- Pb3HfNb2O9 (space group Cmmm, no. 65), (001) plane strained biaxially by -2.4%: GGA-PBEsol volume 13.0 Å³/atom
- Sb2Se3 (space group Pnma, no. 62), (100) plane strained biaxially by +0.75%: PET-OMat-S+D3(BJ) (machine-learned potential) volume 26.6 Å³/atom; vs expt.: unstrained Sb2Se3 (Pnma): volume = 26.92 Å³/atom (diffraction)
- ZrO2 (space group P42/nmc, no. 137): LDA volume 10.8 Å³/atom; vs expt.: volume = 11.16 Å³/atom (diffraction)
- Rh6PbGe (space group P-6m2, no. 187), (0001) plane strained biaxially by +2.4%: SevenNet-0 (machine-learned potential) volume 15.7 Å³/atom
- LiNi6P4 (space group P-6m2, no. 187): LDA volume 11.2 Å³/atom
- ordered Sn0.5Ge0.5 (space group I-4m2, no. 119): GGA-PBE volume 23.9 Å³/atom
- ordered InP0.25As0.75 (space group P-4m2, no. 115): PET-MAD-S 1.6 (machine-learned potential) volume 27.7 Å³/atom
- ordered Ga0.25In0.75N (space group P3m1, no. 156): GGA-PBE volume 15.0 Å³/atom
- HfSnO4 (space group R-3m, no. 166): GGA-PBE volume 11.3 Å³/atom
- ThGa2 (space group I41/amd, no. 141), (001) plane strained biaxially by +1.6%: GGA-PBEsol volume 22.0 Å³/atom; vs expt.: unstrained ThGa2 (I41/amd): volume = 22.10 Å³/atom (diffraction)
- Sr2PdAu3Ge4 (space group C222, no. 21): PET-OMat-S (machine-learned potential) volume 21.7 Å³/atom
- In3P2Sb (space group P3m1, no. 156): PBE+D3(BJ) volume 28.4 Å³/atom